DFT results

Task: estimate the r2SCAN+D3(BJ) result for InAl5Se5S (No. 8).
Answer: mean atomic volume 25 Å^3/atom

Q: What does MACE-MPA-0 (machine-learned potential) give for TiCuNiAl (No. 216)?
A: The mean atomic volume is 13 Å^3/atom.

Task: estimate the r²SCAN result for CoNiAs (No. 216).
Answer: mean atomic volume 13 Å^3/atom

Task: estimate the r²SCAN result for BaSr3PBr5 (No. 44).
Answer: mean atomic volume 35 Å^3/atom

Q: What does N12 give for SrCd2N2 (No. 164)?
A: The mean atomic volume is 16 Å^3/atom.

Experimentally, AuSn (P63/mmc) has a volume of 22.35 Å³/atom (diffraction).
Task: estimate the PET-OMat-S (machine-learned potential) result for AuSn (No. 123).
Answer: mean atomic volume 22 Å^3/atom

Q: What does PET-OMat-S (machine-learned potential) give for Ca4PbTe5 (No. 139)?
A: The mean atomic volume is 33 Å^3/atom.

Q: What does r2SCAN+D3(BJ) give for TaCl3Br (No. 12)?
A: The mean atomic volume is 26 Å^3/atom.

Task: estimate the GGA-PBEsol result for La2IrRhB2N2 (No. 115).
Answer: mean atomic volume 14 Å^3/atom

Task: estimate the HSE06 result for InAl2P3 (Cc).
Answer: mean atomic volume 22 Å^3/atom

Q: What does HSE12s give for ordered Ca2IrRhAl0.5Ga0.5 (No. 5)?
A: The mean atomic volume is 20 Å^3/atom.

Experimentally, CdS (F-43m) has a volume of 24.81 Å³/atom (diffraction).
Task: estimate the SCAN result for zinc-blende CdS (No. 216).
Answer: mean atomic volume 25 Å^3/atom

In experiments on CsO (Immm), the volume is 26.11 Å³/atom (diffraction).
Task: estimate the HSE06 result for CsO (No. 64).
Answer: mean atomic volume 27 Å^3/atom

Q: What does r²SCAN give for MgCu2Zn4 (R-3m)?
A: The mean atomic volume is 14 Å^3/atom.

Q: What does rVV10 give for SiS (No. 12)?
A: The mean atomic volume is 24 Å^3/atom.

Task: estimate the PET-OMat-S (machine-learned potential) result for ScHfSn (No. 129).
Answer: mean atomic volume 23 Å^3/atom

Task: estimate the rev-vdW-DF2 result for ThCr2Si2-type BaRu2As2 (I4/mmm).
Answer: mean atomic volume 22 Å^3/atom

Q: What does PET-MAD-S 1.6 (machine-learned potential) give for Y3Pd3ZnCd2 (No. 38)?
A: The mean atomic volume is 21 Å^3/atom.

Q: What does PET-MAD-S 1.6 (machine-learned potential) give for SnHg3Se4 (I-42m)?
A: The mean atomic volume is 32 Å^3/atom.

Q: What does r²SCAN give for EuCuOSe (No. 129)?
A: The mean atomic volume is 18 Å^3/atom.

Task: estimate the r2SCAN+rVV10 result for Sb8TeSe2 (C2/m).
Answer: mean atomic volume 30 Å^3/atom

Task: estimate the r²SCAN result for Ba6ScPbO2 (No. 225).
Answer: mean atomic volume 34 Å^3/atom

Task: estimate the r²SCAN result for Ti4RuFe3 (No. 123).
Answer: mean atomic volume 13 Å^3/atom

Task: estimate the GGA-PBEsol result for ZrMnIn3 (No. 10) (remark: not the ground state).
Answer: mean atomic volume 20 Å^3/atom